compound, space group, case, measured, functional, result
AlBaAsPO8, "P3m1, #156", +3.6% shear deformation between [1-100] and [0001], -, r2SCAN, density of states N(E) averaged over approximately EF ± 0.4 eV 0.521 states/eV per atom; elastic strain energy 1.753 meV atom⁻¹; tangential stress 1.131 GPa
C8H6BrN3O2, "P-1, #2", P = 2 GPa, "C8H6BrN3O2 (P-1) at ambient pressure: volume 11.27 Å³/atom (298 K, diffraction)", r2SCAN+D3(BJ), V/N 10 A^3/atom
C6H7NO3, "P2_1/m, #11", P = 3 GPa, -, r2SCAN+D3(BJ), average electron effective mass 2.53 m_e
Ga2Pt2ScMg, "P-3m1, #164", -, -, PET-MAD-S 1.6 (machine-learned potential), V/N 17 A^3/atom
Al4Ag2Ti, "R-3m, #166", -, -, vdW-DF-C09, theoretical Eg 0.0 eV
InGa5N3As3, Pmm2, -, -, MS1, theoretical Eg 0.0 eV
Fe4PdCo2, "I4mm, #107", (110)-plane biaxial strain: -0.8%, -, PBEsol, V/N 11 A^3/atom
GaAgSe2O8, "C2/m, #12", "uniaxially strained by +3.6% along [001], zero transverse strain", -, PBEsol, average electron effective mass 0.41 m_e
RbRhS2, R3m, on the lattice of CsRhS2, -, PBEsol, bulk modulus B0 54 GPa
ZnCu2Sc, "P4/mmm, #123", -, -, BEEF-vdW, theoretical Eg 0.0 eV
TiHfMgO5, "Cmc2_1, #36", (001)-plane biaxial strain: +1.6%, -, PBEsol, hole effective mass (harmonic mean over directions) 1.006 m_e; elastic strain energy 6.455 meV atom⁻¹; mean biaxial stress (tension positive) 5.456 GPa
Cd2HgZnS4, Pm, -1.5% biaxial strain in the (001) plane, -, SevenNet-l3i5+D3(BJ) (machine-learned potential), V/N 24 A^3/atom